We ran HSE06 on C₁₄H₁₀CuN₂O₁₁Sr (P1̄) and found that its largest absolute integrated magnetization in any Cu atomic sphere is 0.74 Bohr magnetons.
When LaS (P63/mmc) is calculated with HSE06, the largest absolute integrated magnetization in any La atomic sphere is 0.15 Bohr magnetons.
We ran HSE06 on Zn₂FeWO₆ (P2₁/c) and found that its largest absolute integrated magnetization in any Fe atomic sphere is 3.40 Bohr magnetons.
We ran HSE06 on GdVF6 (Fm-3m) and found that its largest absolute integrated magnetization in any Gd atomic sphere is 6.85 Bohr magnetons and its largest absolute integrated magnetization in any V atomic sphere is 1.55 Bohr magnetons.
We ran HSE06 on Sn₃MoF₉ (Cc) and found that its largest absolute integrated magnetization in any Mo atomic sphere is 1.76 Bohr magnetons.
When BaPbTc₂O₈ (C2/m) is calculated with HSE06, the largest absolute integrated magnetization in any Tc atomic sphere is 0.42 Bohr magnetons and the largest absolute integrated magnetization in any O atomic sphere is 0.10 Bohr magnetons.
When BaGa₃Cr₉O₁₉ (P6₃mc) is calculated with HSE06, the largest absolute integrated magnetization in any Cr atomic sphere is 2.44 Bohr magnetons.
When Tl₄CaMn₃F₁₂ (Im3̄m) is calculated with HSE06, the largest absolute integrated magnetization in any Mn atomic sphere is 4.23 Bohr magnetons.
When NaCuCoO₄ (P2/m) is calculated with HSE06, the largest absolute integrated magnetization in any Cu atomic sphere is 0.66 Bohr magnetons, the largest absolute integrated magnetization in any O atomic sphere is 0.21 Bohr magnetons and the largest absolute integrated magnetization in any Co atomic sphere is 0.11 Bohr magnetons.
When KYFeCl₆ (C2) is calculated with HSE06, the largest absolute integrated magnetization in any Fe atomic sphere is 3.63 Bohr magnetons.
We ran HSE06 on CaFe₃Ti₄O₁₂ (Im3̄) and found that its largest absolute integrated magnetization in any Fe atomic sphere is 3.43 Bohr magnetons. As measured, it has an ordered moment of 3.78 μB (for Fe, 1.5 K, neutron powder diffraction).
When Ag2MgMnO4 (P2/m) is calculated with HSE06, the largest absolute integrated magnetization in any Mn atomic sphere is 2.70 Bohr magnetons.